Simulation summary

We ran DFT-PBEsol on PdIr4Nb5 in P4/mmm, tetragonal (+2% uniaxial strain along [001], other dimensions held) and found that its theoretical band gap is 0.0 eV.
When TlK2As in Amm2, orthorhombic is calculated with DFT-PBEsol, the bulk modulus is 17 GPa.
We ran DFT-r2SCAN on MgAuY2 in Fm-3m, cubic and found that its density of states within about 0.2 eV of the Fermi level is 0.697 states/eV per atom and its mean Fermi velocity is 4.150 10⁵ m/s.
We ran DFT (LDA) on CoRu7 in Fm-3m, cubic and found that its theoretical band gap is 0.0 eV.
We ran optB86b-vdW on Zr5Si2C3 in R-3m, rhombohedral (remark: doubtful: it includes the strain energy of another functional's geometry) and found that its formation energy is -0.9 eV per atom.
We ran DFT (LDA) on Pb2BiNbO6 in R3 and found that its mean electron effective mass is 0.82 electron masses.
When NiO in Fm-3m, cubic (+1.6% biaxial strain in the (001) plane) is calculated with SevenNet-0 (machine-learned potential) (remark: not the ground state; without LO-TO splitting), the highest zone-center phonon frequency is 261 cm⁻¹. Experiment gives NiO (Fm-3m) a highest zone-centre phonon of 399 cm⁻¹ (at room temperature, by infrared reflectivity, on a single crystal).
When HgZnSe2 in P-4m2, tetragonal is calculated with DFT-PBEsol, the density is 6.887 g/cm³, the mean distance to the nearest neighbour is 2.529 Å, the lattice constant a is 4.139 Å, the lattice constant c is 11.93 Å and the mean distance from the Zn site to its 4 nearest neighbours is 2.464 Å.